Calculated properties

| formula | space group | case | theory | remark | result | measured |
|---|---|---|---|---|---|---|
| scheelite RbO4I | - | - | GGA-PBEsol | - | calculated smallest direct gap 2.480 eV | - |
| Ga2InAs3 | I-4m2 | under biaxial strain of -1.6% in the (001) plane | GGA-PBEsol | without LO-TO splitting | highest zone-center phonon frequency 257 cm-1 | - |
| GaCuAsCl | I212121 | under biaxial strain of -2.4% in the (100) plane | GGA-PBE | - | mean electron effective mass 0.09 m_e | - |
| Pd6TaSc | P4/mmm | - | DFT-LDA | doubtful | density of states within about 0.2 eV of the Fermi level 0.222 states/eV per atom | - |
| WPI | - | two-dimensional structure, isotropic in-plane strain of +3% | GGA-PBE | without LO-TO splitting | highest zone-center phonon frequency 301 cm-1 | - |
| ordered Cd0.25Zn0.75Se | Pmm2 | under biaxial strain of +3.6% in the (100) plane | GGA-PBE | doubtful | energy relative to the unstrained cell 18.98 meV/atom | - |
| PbSi3C3Sn | Cm | - | PET-OMat-S (machine-learned potential) | - | formation energy 0.6 eV/atom | - |
| In2NiO4 | C2 | - | PBE+U | - | lattice constant a 9.502 Å; lattice constant b 5.655 Å; lattice constant c 6.523 Å; β of the conventional cell 90.40 ° | - |
| MgSiAs2 | Pna21 | - | HSE06@PBE | - | calculated smallest direct gap 2.267 eV | MgSiAs2 (I-42d): band gap = 1.83 eV |
| CrNiO4 | Cmcm | (001) plane strained biaxially by +1.6%, remaining dimensions unchanged | DFT-LDA | - | net magnetic moment 0.3 μB/atom | - |
| ordered Ge0.625Si0.375 | P3m1 | +2.4% [1-100] uniaxial strain | PET-MAD-S 1.6 (machine-learned potential) | - | energy relative to the unstrained cell 4.492 meV/atom; uniaxial stress, positive in tension 2.782 GPa | - |
| VFe2Sr3O8 | P1 | - | PBE+U | - | net magnetic moment 0.3 μB/atom | - |
| As6SSe4Te4 | - | two-dimensional structure, same cell size and shape as Sb6SSe4Te4 | GGA-PBEsol | doubtful: a control may not isolate what it is meant to, or may not be quite as described | ionization energy 5.5 eV | - |
| ordered Rb0.5Na0.5O4Br | R3m | - | MACE-MPA-0+D3(BJ) (machine-learned potential) | without LO-TO splitting | highest zone-center phonon frequency 855 cm-1 | - |
| CeO | R3m | at p = 9 GPa | GGA-PBEsol | not the ground state | calculated band gap 0.0 eV | - |
| SiGe7 | P3m1 | - | PET-OMAD-S (machine-learned potential) | - | formation energy 0.0 eV/atom | - |